Computed values

r²SCAN predicts that ordered Sn0.5Ge0.5F3 in R-3 has a V/N of 15.4 Å^3/atom.
r²SCAN gives NaZr2N3 in I4/mmm a V/N of 15.3 Å^3/atom.
HSEsol predicts that TlCu15ZnBe7Ge8Te32 in P1 has a V/N of 25.7 Å^3/atom.
r²SCAN gives NiCd2 in Fd-3m a V/N of 16.9 Å^3/atom.
r²SCAN predicts that NaHf5Ti2Si7Te7 in C2/c has a V/N of 24.4 Å^3/atom.
r2SCANh gives ordered Hg0.5Cd0.5P4 in P-1 a V/N of 21.0 Å^3/atom.
r2SCAN+rVV10 gives TlAg3F6 in P2_1/c a V/N of 14.8 Å^3/atom.
r2SCAN+rVV10 predicts that Na2CuIn3Hf3S12 in P-1 has a V/N of 21.7 Å^3/atom.
r²SCAN gives Co3Ni in Pmma a V/N of 10.6 Å^3/atom.
PBEsol predicts that Hf6OsTe2 in P-62m has a V/N of 20.5 Å^3/atom.
r2SCAN+rVV10 gives LiIn2SbTe2 in I-4m2 a V/N of 33.3 Å^3/atom.
r²SCAN predicts that monoclinic Dy2O3 in C2/m has a V/N of 13.7 Å^3/atom. Measurements on Dy2O3 (Ia-3) find a volume of 15.01 Å³/atom (diffraction).
r²SCAN predicts that Ba2Sr4Al3Sb3O18 in P-3m1 has a V/N of 12.1 Å^3/atom.
LDA predicts that Sr2TiGeO6 in P4/mmm has a V/N of 11.1 Å^3/atom.
r2SCAN+rVV10 predicts that WZnAl2 in I4/mmm has a V/N of 14.5 Å^3/atom.
HSE06 predicts that Zn(OH)F in Pnma has a V/N of 9.4 Å^3/atom. When Zn(OH)F (Pnma) is measured, the volume is 9.38 Å³/atom (diffraction).
r²SCAN gives Ni2Cu2Zn3 in I4/mmm a V/N of 11.8 Å^3/atom.
r²SCAN predicts that MgW2CN2 in P63/mmc has a V/N of 9.9 Å^3/atom.
HSE06 predicts that Zn7Al2Ge7As16 in P-4 (no spin) has a V/N of 22.8 Å^3/atom.
r²SCAN predicts that Ti16NbRu15 in Fm-3m has a V/N of 14.6 Å^3/atom.
r2SCAN+rVV10 gives HgBeTe2 in Pna2_1 a V/N of 27.7 Å^3/atom.
r2SCAN+rVV10 gives Nd7B8C8Te2SeS2 in P1 a V/N of 15.2 Å^3/atom.
r2SCAN+rVV10 gives LiTeO3 in R3 a V/N of 11.2 Å^3/atom.
r²SCAN gives MgCrZr2N4 in I-4m2 a V/N of 11.0 Å^3/atom.